Calculated properties

Formula	Symmetry	System	Method	Remark	Result	observed
lead hafnate	P4mm, no. 99	-	r2SCAN	doubtful: it includes the strain energy of another functional's geometry	formation energy from the elements -2.7 eV atom⁻¹	-
InScN2	Pm, no. 6	-	PBEsol	-	computed band gap Eg 1.4 eV	-
V	Im-3m	+1.5% biaxial strain in the (110) plane, other dimensions held	PET-MAD-S 1.6 (machine-learned potential)	-	E(ε) − E(0) 4.787 meV/atom; average in-plane stress (tensile positive) 3.826 GPa	-
WTaN2	Pmm2, no. 25	biaxial ε∥ = -0.5%, (010) plane	PBEsol	-	lowest q = 0 optical phonon frequency ν_opt (minus sign if imaginary) 147.7 cm⁻¹	-
sodium sulphate-III	-	-	r2SCAN	-	lowest q = 0 optical phonon frequency ν_opt (minus sign if imaginary) 23.96 cm⁻¹	-
AlB2N3	P6_3/mmc, no. 194	under 6 GPa pressure	PBEsol	-	electron effective mass m* 0.45 mₑ	-
MnBi2Te4	-	sheet, -0.8% biaxial strain in its plane	PBE+U	-	conduction band minimum below the vacuum level 3.9 eV	-
lithium indium oxide	I4_1/amd, no. 141	+2.4% (001) biaxial strain, out-of-plane dimension fixed	PBE+D3(BJ)	-	computed band gap Eg 1.7 eV	LiInO2 (I41/amd): optical gap 4.0 eV (from a Tauc plot, at an unstated temperature, by diffuse reflectance, on a powder)
AgNi	Pm-3m, no. 221	-	PBE	-	magnetic moment 0.1 μB/atom	-
FeMn2AuO4	Pmmm, no. 47	-	MACE-MPA-0 (machine-learned potential)	-	lowest q = 0 optical phonon frequency ν_opt (minus sign if imaginary) -60.92 cm⁻¹	-
Ti2SnSrSe6	P4/mmm, no. 123	-	MACE-MPA-0 (machine-learned potential)	-	lowest q = 0 optical phonon frequency ν_opt (minus sign if imaginary) -111.6 cm⁻¹	-
TaSbV2O10	Pm, no. 6	-	LDA	-	reciprocal of the direction-averaged inverse hole effective mass 2.027 mₑ	-